TaHf4N4 (space group I4/m) by PBEsol => calculated band gap 0.00 eV
PuGe2 (space group C2/c), ε_[001] = +1.5%, uniaxial by HSE06 => calculated band gap 0.00 eV
AlGa2B2P5 (space group R3m) by HSE06 => calculated band gap 1.47 eV
PbCo2La2 (space group R-3m) by r2SCAN+rVV10 => calculated band gap 0.00 eV
CrCoCu2O4 (space group P-3m1), moments aligned in the same direction by HSE06 => calculated band gap 2.48 eV
C2H4Sb4 (space group Cc), pressurized to 1.5 GPa by revM06 => calculated band gap 1.98 eV
Zn2CdSSe2 (space group Imm2) by HSE06 => calculated band gap 2.25 eV
CoSe2 (space group C2/m), pressurized to 9 GPa by r2SCAN+rVV10 => calculated band gap 0.00 eV [measured: CoSe2 (pyrite, Pa-3) at ambient pressure: band gap = 0 eV (a metal, no gap)]
CdSn2O2I2 (space group C2/m) by vdW-DF3-opt2 => calculated band gap 1.59 eV
MnP-type PdGe (space group Pnma), (001) biaxial strain, ε = -2.4% by r2SCAN => calculated band gap 0.00 eV
Co2NiIr2Al5 (space group P-1), P-1 order by PBEsol => calculated band gap 0.00 eV
alpha-MoB2 (space group P6/mmm) by HISS => calculated band gap 0.00 eV [measured: band gap = 0 eV (hexagonal, metallic, no gap)]
Sn2Ir2SeS (space group Pc), (010) biaxial strain, ε = +2.4% by TPSSh => calculated band gap 0.93 eV
BiInPd3Ni (space group P3m1) by SCAN => calculated band gap 0.00 eV
SrMg4Ge3 (space group P4/mmm) by SCAN+rVV10 => calculated band gap 0.00 eV
Ni2In-type BaF2, pressurized to 16 GPa by EV93 => calculated band gap 6.15 eV [measured: BaF2 (Fm-3m) at ambient pressure: band gap = 10.5 eV]
Na2InAlS4 (space group I-4), on the lattice of Na2InAlSe4 by HSE06 => calculated band gap 3.39 eV
chalcopyrite AgGaS2 (space group I-42d), +1.6% biaxial strain in the (100) plane, other dimensions held by GW (G0W0 from HSE06) => calculated band gap 2.50 eV [measured: unstrained AgGaS2 (I-42d): band gap = 2.7 eV (300 K, thermal gap)]
PtCoBr6 (space group C2/m), ferromagnetic by LDA => calculated band gap 0.00 eV
W2NbS5Te (space group Cm), under biaxial strain of -1.5% in the (010) plane, other dimensions fixed by GFN1-xTB (tight binding) => calculated band gap 0.00 eV
CeNiSi (space group P63/mmc) by HSE06 => calculated band gap 0.36 eV
Fe5Pt4Ni4 (space group I4/m), at 4 GPa by PBEsol => calculated band gap 0.00 eV
CdZnSe2 (space group P3m1) by GW (G0W0 from PBE) => calculated band gap 1.58 eV [measured: CdZnSe2 (alloy, F-43m): band gap = 2.1 eV (experimental value quoted from Adachi's 2009 compilation)]
CuYC (space group P4_2/mmc) by LDA => calculated band gap 0.00 eV
Lu2Si2O7 (space group C2/m) by r2SCAN50 => calculated band gap 9.85 eV [measured: optical gap = 7.15 eV (10 K, exciton peak in synchrotron VUV luminescence excitation)]
Ga4In2Te3S3 (space group Cm) by optB88-vdW => calculated band gap 0.87 eV
Zn2CuP2O8 (space group P-1), under biaxial strain of -3.6% in the (100) plane, other dimensions fixed by HSE06 => calculated band gap 3.92 eV
BiCaK (space group P4/nmm) by HSE06@PBE => calculated band gap 1.49 eV
ZrBa6O8 (space group Fm-3m), strained +6.75% in shear between [110] and [001] by B3PW91 => calculated band gap 4.31 eV
C6H18N8O6S2 (space group P-1), under biaxial strain of -3.6% in the (001) plane, other dimensions fixed by HSE06+D3 => calculated band gap 4.15 eV
CdNiC6N6 (space group Fm-3m) by PBEsol+DMFT => calculated band gap 3.22 eV
SrLa2Te2F4 (space group I4/mmm), +2% uniaxial strain along [001] by HSE12s => calculated band gap 1.32 eV